crystal; symmetry; case; method; remark; result; experiment
GaIn5P5As; #8; S replacing P (site 5 of 5), 1/15 substitution; HSE06; doubtful; ΔE_sub 0.50 eV; -
NbTiZr2N4; #99; -; MACE-MPA-0 (machine-learned potential); -; formation energy per atom -1.53 eV/atom; -
MnBaP; #129; Se replacing P, 1/8 substitution; LDA; -; "electronic density of states near the Fermi level (within about 0.4 eV) 0.895 states/eV per atom; near-EF spin polarization -23.30 %; M_tot per cell 10.9 μ_B; largest local magnetic moment (spin contribution) 1.430 μ_B"; -
Zn3SSe2; #156; neutral interstitial H atom, 36-atom host supercell; r²SCAN; -; largest displacement of a host atom 0.528 Å; -
AlAg5; #123; neutral vacancy on the Ag sublattice (site 2 of 3), Ag-rich limit, 24-atom supercell; PET-MAD-S 1.6 (machine-learned potential); -; defect formation enthalpy ΔHf 0.68 eV; -
(010)-oriented TaSrF7 surface; #11; 7.2 Å thick film; HSE06; -; surface energy γ 0.20 J/m^2; -
Ba2TeH2; #139; -; PBEsol; -; "Hill-averaged shear modulus GH 18.26 GPa; VRH-averaged elastic modulus E 46.45 GPa; second-order elastic constant C11 73.03 GPa; second-order elastic constant C12 16.18 GPa; second-order elastic constant C13 22.80 GPa; second-order elastic constant C33 42.51 GPa"; -
(11-20)-oriented AlLaSi2 surface; #164; 8.3 Å thick film; BEEF-vdW; doubtful: it includes the strain energy of another functional's geometry; surface energy γ 0.99 J/m^2; -
(100)-oriented Cd5OS4 surface; #119; 6.1 Å thick film; LDA; doubtful: the cells may differ in a second way, such as a distortion that only some of them made, so their differences needn't come from the stated change; VBM depth below vacuum 5.74 eV; -
Sc6Ru3Ir2; Immm; -; MACE-MPA-0 (machine-learned potential); -; formation energy per atom -0.68 eV/atom; -
GeTe; #166; two-dimensional structure, 2-layer stack; r2SCAN+rVV10; -; computed direct gap Eg,dir 0.503 eV; -
(010)-oriented Zr2Hf4CN5 surface; #12; 4.8 Å thick film; SOGGA; -; E_vac − EF 3.36 eV; -
TaInO4; #109; neutral vacancy on the O sublattice (next to 2 In and 1 Ta), 24-atom host supercell; r²SCAN; -; "onset of the high-absorption region (α ≥ 10/μm) 2.616 eV; spectral reflectance at 589 nm 18.25 %; n at 589 nm 2.491; extinction coefficient k at 589 nm 0.000; n at 193 nm 2.035; extinction coefficient k at 193 nm 1.465"; -
B20 RuSi; -; Br replacing Ru, 1/16 substitution; LDA; doubtful: it includes the strain energy of another functional's geometry; ΔE_sub 4.91 eV; -
Bi2CoLa4; #65; -; SevenNet-0 (machine-learned potential); -; bulk modulus B0 46 GPa; -
WNbS3Se; #156; P replacing Se (site 1 of 2), 25% P substitution; HSE06; -; electronic density of states near the Fermi level (within about 0.4 eV) 0.403 states/eV per atom; -
paratellurite (TeO2); -; Ga replacing Te, 1/8 substitution; DD-RSH-CAM; doubtful: a hybrid seldom loses a moment, so this one has probably kept a false state from its start; "computed width of the largest electronic gap close to EF 3.901 eV; computed E_gap (HOMO-LUMO) 0.000 eV; M_tot per cell 0.000 μ_B; largest local magnetic moment (spin contribution) 0.000 μ_B"; TeO2 (P41212): optical gap = 3.69 eV (from a Tauc plot for an indirect gap, at room temperature, by diffuse reflectance, on a powder)
In2AlAs3; P63mc; (10-10) surface, 7.3 Å film; HSE06; -; computed energy gap 1.61 eV; -
(11-20)-oriented CuGdO2 surface; #166; 3.6 Å thick film; HSE06; -; computed energy gap 3.53 eV; -
PdMn6Ni; #25; -; PBEsol+DMFT; -; "maximum long-time d-shell magnetic moment in the paramagnetic phase 1.135 μ_B; max. d-shell μ_inst 2.354 μ_B; quasiparticle mass renormalisation 2.043"; -
Sn2Ca2AsP; -; (110)-oriented film, thickness of about 12 Å, with substitution of the outermost Ca by Sr; LDA; -; E_vac − EF 3.83 eV; -
Sn3In3Y10; #189; -; r2SCAN+rVV10; -; electronic density of states near the Fermi level (within about 0.4 eV) 0.722 states/eV per atom; -
Sn2TaS4Se2; #8; two-dimensional structure, 2-layer stack; r2SCAN+D3(BJ); doubtful: the cells may differ in a second way, such as a distortion that only some of them made, so their differences needn't come from the stated change; electronic density of states near the Fermi level (within about 0.2 eV) 0.203 states/eV per atom; -
Rb2N3I; P4/mbm; -; r²SCAN; -; volume 26.6 Å^3/atom; -